- LaFe4P12 (Im-3): DFT-PBE a-axis length 7.827 Å; vs measured: a = 7.832 Å (powder)
- AgCu3O2, (0001) film, about 12 Å thick (on the ordered crystal's own axes): DFT-PBE a-axis length 5.708 Å, ⟨dNN⟩ 1.922 Å
- PbSnCl4, sheet: DFT-PBE a-axis length 4.337 Å, b-axis lattice constant 7.509 Å, ⟨dNN⟩ 2.901 Å, thickness excluding van der Waals radii 3.004 Å, average bond length from Pb to its 6 closest atoms 2.936 Å
- rhombohedral Mg2SnSiO6 (R3, No. 146): DFT-PBEsol a-axis length 5.043 Å, cell length c 13.62 Å
- hexagonal tungsten disulfide (P6_3/mmc, No. 194), substitutional I impurity at the S site (I_S), 1 of 16 replaced: PBE+D3(BJ) a-axis length 3.165 Å, cell length c 12.44 Å, ⟨d⟩ from the doped site to its 3 NNs 2.790 Å, ΔV_atom/V_atom 3.178 %
- pyrargyrite silver thioantimonite: DFT-PBEsol a-axis length 10.64 Å, cell length c 9.115 Å; vs measured: a = 11.02, c = 8.73 Å (pyrargyrite)
- MnP-type palladium monosilicide (Pnma, No. 62): DFT-PBEsol a-axis length 5.544 Å, b-axis lattice constant 3.451 Å, cell length c 6.076 Å, ρ 7.686 g cm⁻³, ⟨dNN⟩ 2.429 Å, closest atom–atom distance 2.429 Å; vs measured: a = 5.617, b = 3.391, c = 6.153 Å (diffraction, on the paper's own axes), density = 7.693 g/cm³ (MnP type, X-ray density)
- cubic Si4GeC3 (P-43m, No. 215), substitutional Al impurity at the Si site (Al_Si), doped with 6.25% aluminum: DFT-PBE a-axis length 4.695 Å, ⟨d⟩ from the doped site to its 4 NNs 2.142 Å, ΔV_atom/V_atom 0.602 %
- tetragonal TiTaRu2 intermetallic (P4/mmm, No. 123): DFT-PBEsol a-axis length 3.068 Å, cell length c 6.286 Å, ρ 12.09 g cm⁻³, ⟨dNN⟩ 2.661 Å, closest atom–atom distance 2.643 Å
- monoclinic hafnium sulfide (Hf3S4) (C2/m, No. 12): DFT-PBEsol a-axis length 13.79 Å, b-axis lattice constant 3.425 Å, cell length c 6.077 Å, ρ 8.322 g cm⁻³, ⟨dNN⟩ 2.527 Å, lattice parameter β (conventional cell) 112.7 °
- platinum: DFT-PBEsol a-axis length 3.918 Å, ρ 21.55 g cm⁻³, ⟨dNN⟩ 2.770 Å, closest atom–atom distance 2.770 Å; vs measured: a = 3.92 Å (fcc), density = 21.45 g/cm³ (pure)
- tetragonal NiZn: DFT-PBEsol a-axis length 2.669 Å, cell length c 3.228 Å, ρ 8.960 g cm⁻³, ⟨dNN⟩ 2.483 Å, closest atom–atom distance 2.483 Å; vs measured: a = 2.751, c = 3.211 Å (tetragonal)
- hexagonal WSeTe (P6_3mc, No. 186): PBE+D3(BJ) a-axis length 3.382 Å, cell length c 13.21 Å, ρ 9.912 g cm⁻³, ⟨dNN⟩ 2.601 Å, mean interlayer spacing ⟨d⟩ 6.605 Å
- NaAuF4 (I4/mcm): DFT-PBE a-axis length 5.798 Å, cell length c 10.71 Å; vs measured: a = 5.64, c = 10.49 Å (KBrF4 type, X-ray powder diffraction)
- tetragonal Hf3TiCN3 (P4mm, No. 99), substitutional Nb impurity at the Hf site (Nb_Hf) (next to 4 C and 2 N), doped with 16.7% niobium: DFT-PBE a-axis length 3.175 Å, cell length c 8.981 Å, ⟨d⟩ from the doped site to its 6 NNs 2.255 Å, ΔV_atom/V_atom -1.319 %
- rhombohedral scandium aluminum nitride (Sc3AlN4) (R-3m, No. 166): DFT-PBE a-axis length 3.128 Å, cell length c 30.49 Å, ρ 4.200 g cm⁻³, ⟨dNN⟩ 2.196 Å, closest atom–atom distance 2.131 Å
- monoclinic GeSi2O6 (C2, No. 5), substitutional Ga impurity at the Si site (Ga_Si), doped with 12.5% gallium: DFT-r2SCAN a-axis length 8.689 Å, b-axis lattice constant 4.947 Å, cell length c 5.505 Å, ⟨d⟩ from the doped site to its 4 NNs 1.815 Å, ΔV_atom/V_atom 1.815 %
- defect chalcopyrite manganese thiogallate, substitutional Zn impurity at the Ga site (Zn_Ga) (site 2 of 2), doped with 10% zinc: DFT-PBE a-axis length 5.444 Å, cell length c 10.54 Å, ⟨d⟩ from the doped site to its 4 NNs 2.351 Å, ΔV_atom/V_atom -0.832 %
- MgZn5O6 (P3m1), N substituting for O (site 1 of 6), 1 in 24: DFT-PBE a-axis length 3.273 Å, cell length c 16.05 Å, ⟨d⟩ from the doped site to its 4 NNs 2.014 Å, ΔV_atom/V_atom 0.407 %
- orthorhombic InAlPAs (Pmm2, No. 25), substitutional Se impurity at the P site (Se_P), 1 of 8 replaced: DFT-PBEsol a-axis length 4.079 Å, b-axis lattice constant 4.098 Å, cell length c 5.815 Å, ⟨d⟩ from the doped site to its 4 NNs 2.639 Å, ΔV_atom/V_atom 1.337 %
- mawbyite (H2PbFe2As2O10): DFT-PBE (remark: not the ground state) a-axis length 9.278 Å, b-axis lattice constant 6.287 Å, cell length c 7.728 Å, lattice parameter β (conventional cell) 114.4 °; vs measured: a = 9.066, b = 6.286, c = 7.564 Å (X-ray structure refinement, on the paper's own axes)
- rhombohedral zirconium titanium nitride (ZrTiN2) (R-3m, No. 166), substitutional B impurity at the N site (B_N) (next to 3 Ti and 3 Zr), 1 of 16 replaced: DFT-PBE a-axis length 3.148 Å, cell length c 30.72 Å, ⟨d⟩ from the doped site to its 6 NNs 2.238 Å, ΔV_atom/V_atom 1.147 %
- orthorhombic cadmium indium aluminum oxide (CdInAlO4) (Imma, No. 74): DFT-PBE a-axis length 6.095 Å, b-axis lattice constant 6.434 Å, cell length c 8.977 Å
- orthorhombic zirconium titanium silicide (ZrTiSi2) (Pmn2_1, No. 31): DFT-PBE a-axis length 3.727 Å, b-axis lattice constant 6.771 Å, cell length c 5.182 Å, ρ 4.959 g cm⁻³, ⟨dNN⟩ 2.545 Å, closest atom–atom distance 2.443 Å
- antimony sulfide, 2D form: DFT-PBE a-axis length 3.859 Å, b-axis lattice constant 11.03 Å, thickness excluding van der Waals radii 4.990 Å
- dhcp palladium: DFT-PBEsol a-axis length 2.733 Å, cell length c 9.001 Å, ρ 12.14 g cm⁻³, ⟨dNN⟩ 2.733 Å, closest atom–atom distance 2.733 Å; vs measured: Pd (fcc (A1), Fm-3m): density = 12.1 g/cm³
- trigonal selenium (P3_121, No. 152), S at a substitutional site (S_Se), 1 of 27 replaced: PBE+D3(BJ) a-axis length 4.080 Å, cell length c 5.104 Å, ⟨d⟩ from the doped site to its 2 NNs 2.282 Å, ΔV_atom/V_atom -0.181 %
- trigonal SnSSe (P3m1, No. 156), substitutional P impurity at the Se site (P_Se) (site 1 of 5), doped with 6.67% phosphorus: r2SCAN+D3(BJ) a-axis length 3.730 Å, cell length c 30.53 Å, ⟨d⟩ from the doped site to its 3 NNs 2.606 Å, ΔV_atom/V_atom -0.307 %
- BaSrTi2O6 (P4mm), N substituting for O (site 4 of 4), 4.17% N: DFT-r2SCAN a-axis length 3.957 Å, cell length c 7.971 Å, ⟨d⟩ from the doped site to its 2 NNs 1.943 Å, ΔV_atom/V_atom 0.296 %
- HfZrTiN3 (C2), S substituting for N (site 3 of 3), 1 in 15: DFT-r2SCAN a-axis length 5.528 Å, b-axis lattice constant 9.597 Å, cell length c 3.185 Å, ⟨d⟩ from the doped site to its 6 NNs 2.461 Å, ΔV_atom/V_atom 3.449 %
- GeSi2 (I-4m2): DFT-PBEsol a-axis length 3.903 Å, cell length c 16.53 Å
- alpha-silicon nitride, substitutional C impurity at the N site (C_N) (site 2 of 4), 1 of 16 replaced: DFT-PBE a-axis length 7.923 Å, cell length c 5.615 Å, ⟨d⟩ from the doped site to its 3 NNs 1.825 Å, ΔV_atom/V_atom 1.127 %